magnesium titanium silicide (MgTi11Si8) (P4/m), under biaxial strain of +0.8% in the (001) plane | PBE | perpendicular strain ε⊥ along the (001) normal -0.805 %
Si | optB86b-vdW | VRH shear modulus G 61.99 GPa | modulus of elasticity (Hill average) 151.6 GPa | second-order elastic constant C11 154.0 GPa | second-order elastic constant C12 59.65 GPa | second-order elastic constant C44 74.45 GPa; vs measured: shear modulus 65 GPa, Young's modulus 169 GPa (single crystal, bulk crystal), C11 165 GPa (cubic, single crystal, 298 K), C12 64 GPa (single crystal, 300 K), C44 79.6 GPa (single crystal, 298 K, adiabatic)
scandium indium aluminum nitride (Sc4InAl3N8) (C2/m) | PBE | me* 0.48 mₑ
lithium iron oxide (LiFeO2) (R3m) | PBEsol (remark: not the ground state) | N(E) within ~0.2 eV of EF 0.744 states/eV per atom | mean Fermi speed 1.430 10⁵ m/s | spin polarization near the Fermi level 14.28 % | maximum spin magnetic moment on a single atom 3.806 Bohr magnetons; vs measured: LiFeO2 (tetragonal, I41/amd): ordered moment 4.5 μB (for Fe, 77 K)
vanadium cobalt nickel silicide (VCoNiSi3) (R3m), +1.2% uniaxial deformation along [0001] | PBEsol | N(E) within ~0.4 eV of EF 0.533 states/eV per atom | total energy per atom referenced to zero strain 1.615 meV per atom | uniaxial tensile stress (negative in compression) 3.222 GPa
Ba2Bi2Se5 (P-3m1) | rev-vdW-DF2 | me* 0.23 mₑ
NaLiAg2In4S8 (C2), +4.5% biaxial strain in the (001) plane | PBEsol+D3(BJ) (remark: doubtful: it includes the strain energy of another functional's geometry) | total energy per atom referenced to zero strain 28.17 meV per atom
cubic perovskite CaSnO3 (Pm-3m) | MACE-MPA-0 (machine-learned potential) | formation energy from the elements -2.2 eV per atom
strontium titanium molybdenum oxide (Sr3TiMoO7) (I4mm) | r²SCAN | calculated bandgap 0.0 eV
cesium palladium carbide (Cs2PdC2) (P-3m1) | LDA | bulk elastic modulus 38 GPa
Ni2CuSn intermetallic (F-43m), under 1.5 GPa pressure | r²SCAN | a 5.915 Å | mass density 9.616 g/cm3 | mean nearest-neighbor separation 2.561 Å | shortest bond length from Ni to its first coordination sphere 2.561 Å | first-shell Ni bond distance (max.) 2.561 Å | (V − V0)/V0 -0.883 %
niobium phosphide (NbP) (P6_3/mmc), starting prototype: wurtzite | PBEsol | mean atomic volume 19 Å³/atom
cubic perovskite CsMgF3, lattice parameters set to RbMgF3 values | r²SCAN | me* 0.44 mₑ
tetragonal PtS | GFN1-xTB (tight binding) (remark: doubtful: it relaxed to a cell whose proportions differ from the given one's by over 8%) | mean atomic volume 19 Å³/atom; vs measured: volume 18.36 Å³/atom (diffraction)
potassium indium titanium oxide (KInTi2O6) (I-42m), under 4 GPa pressure | PBE | a 5.400 Å | c 7.787 Å | mass density 5.055 g/cm3 | mean nearest-neighbor separation 2.057 Å
trigonal Se (P3121) | PET-MAD-S 1.6 (machine-learned potential) | VRH shear modulus G 4.65 GPa | modulus of elasticity (Hill average) 11.62 GPa | second-order elastic constant C11 6.42 GPa | second-order elastic constant C12 2.09 GPa | second-order elastic constant C13 6.34 GPa | second-order elastic constant C33 59.44 GPa; vs measured: shear modulus 6.46 GPa (gray), Young's modulus 23.4 GPa (hexagonal, isotropic average from single-crystal elastic constants, ultrasonics), C11 18.7 GPa (hexagonal, single crystal, 300 K), C12 7.3 GPa (trigonal, single crystal, 298 K), C13 25.2 GPa (trigonal, single crystal, 298 K), C33 74.1 GPa (hexagonal, single crystal, 300 K)
InPS4 (I-4), +1.5% biaxial strain in (100), no Poisson relaxation | PBEsol | total energy per atom referenced to zero strain 1.690 meV per atom | average in-plane stress (tensile positive) 0.726 GPa
PtAgCuCo intermetallic (Pmmm) | WC | magnetic moment 0.5 μB per atom
Pb4SeSTe2 (P4/mmm), [001]–[110] shear strain: +3% | r²SCAN | total energy per atom referenced to zero strain 1.500 meV per atom | shear component of the stress tensor 0.504 GPa
tantalum niobium oxide (TaNbO5) (Pmn2_1) | PBEsol | a 3.834 Å | unit-cell parameter b 3.901 Å | c 12.96 Å | mass density 6.066 g/cm3 | mean nearest-neighbor separation 1.885 Å | shortest bond length from O to its first coordination sphere 1.802 Å
platinum nickel germanide (PtNi3Ge4) (Cmmm) | PBEsol | first-shell Pt bond distance (max.) 3.074 Å
tantalum niobium vanadium nitride (Ta2Nb2VN5) (C2/m) | LAK | N(E) within ~0.2 eV of EF 0.436 states/eV per atom
lacunar spinel Mo4GaSe8, under biaxial strain of -1.6% in the (001) plane | PBE (remark: doubtful) | N(E) within ~0.4 eV of EF 0.368 states/eV per atom
Li2Ni3SbO8 (R-3m), +4.5% biaxial strain in the (0001) plane | PBEsol | mean atomic volume 11 Å³/atom